First-principles data

formula & space group & case & method & remark & result & measured \\
\hline
MgCoO2 & Pc & neutral O vacancy (next to 3 Co and 1 Mg), 32-atom cell, from the pure elements & DFT (PBEsol) & - & E$_{f}$ 4.1 eV & - \\
Ir$_{3}$Pd & Pm-3m, cubic & - & PET-OMat-S (machine-learned potential) & - & bulk modulus B 286 GPa & - \\
ordered PbS$_{0.5}$Se$_{0.5}$ (11-20) surface & P3m1, trigonal & 10.4 Å film & DFT (PBEsol) & - & surface energy 0.4 J/m^2 & - \\
In$_{3}$P$_{2}$Sb (010) surface & Imm2, orthorhombic & 12.9 Å film & PET-MAD-S 1.6 (machine-learned potential) & - & surface energy 0.7 J/m^2 & - \\
ordered AlAs$_{0.5}$Sb$_{0.5}$ & P1, triclinic & selenium-on-arsenic substitution ($\mathrm{Se_{As}}$) (site 3 of 3), 1 in 6 & DFT (PBEsol) & doubtful: it includes the strain energy of another functional's geometry & substitution energy E$_{sub}$ 0.2 eV & - \\
cubic TiS2 & Fd-3m & (001) surface, 4.9 Å film & DFT (PBE) & - & mean nearest-neighbor separation 2.299 Å; separation of the film's two opposite outermost atomic planes 2.724 Å; shortest interatomic distance 2.299 Å & - \\
ordered In$_{0.6}$Ga$_{0.4}$P$_{0.6}$As$_{0.4}$ & R3m, rhombohedral & silicon-on-phosphorus substitution ($\mathrm{Si_{P}}$) (site 2 of 3), 11.1% Si & DFT (PBE) & - & lattice constant a 4.163 Å; c lattice constant 50.88 Å; avg. dopant–NN distance (4 neighbors) 2.562 Å; change in average atomic volume 0.322 % & - \\
Pb4Se3S & Pm-3m & - & DFT (PBEsol) & doubtful: the gap is so narrow that the bands may be crossed or inverted & theoretical band-gap energy 0.0 eV & - \\
zinc-blende GaAs & F-43m & - & r2SCAN+D4 & - & Hill-averaged shear modulus G$_{H}$ 48.30 GPa; isotropic Young's modulus in the Voigt–Reuss–Hill (VRH) scheme 119.6 GPa; elastic tensor component C$_{11}$ 123.6 GPa; elastic tensor component C$_{12}$ 52.34 GPa; elastic tensor component C$_{44}$ 59.20 GPa; polycrystalline Poisson's ratio ν (Hill average) 0.238 & shear modulus 46.6 GPa, Young's modulus 116 GPa, C11 118.8 GPa (single crystal, 293 K, ultrasonic), C12 53.2 GPa (zincblende, single crystal, pure), C44 59.4 GPa (zincblende, single crystal, pure), Poisson's ratio 0.24 \\
MnFeTe$_{2}$ (10-10) surface & P-3m1, trigonal & 10.6 Å film & DFT (LDA) & - & density of states within about 0.2 eV of the Fermi energy 0.842 states/eV per atom; spin polarization P close to the Fermi level -20.02 %; maximum local spin moment 3.380 Bohr magnetons & - \\
AuInTe2 & R3m & - & DFT (PBE) & - & average volume per atom 35 A^3/atom & - \\
CrFeTe$_{2}$ & P-3m1, trigonal & - & DFT (LDA) & - & theoretical band-gap energy 0.0 eV & - \\
WTaTe$_{4}$ & P-6m2, hexagonal & bismuth-on-tantalum substitution ($\mathrm{Bi_{Ta}}$), 1 in 4 & rev-vdW-DF2 & - & substitution energy E$_{sub}$ 2.4 eV & - \\
GaAl$_{5}$As$_{6}$ & C2/m, monoclinic & - & PW91 & - & density of states within about 0.4 eV of the Fermi energy 0.277 states/eV per atom & - \\
WC-type niobium nitride & - & neutral hydrogen interstitial defect ($\mathrm{H_{i}}$), under -0.8% of biaxial strain in the (0001) plane, 36-atom cell, N-rich & DFT (PBE) & - & E$_{f}$ 0.9 eV & - \\
alpha-Ti & P63/mmc & (0001) surface, 13.8 Å film & PET-OMat-S (machine-learned potential) & - & surface energy 1.7 J/m^2 & Ti (P63/mmc): mean surface energy 1.7 J/m² \\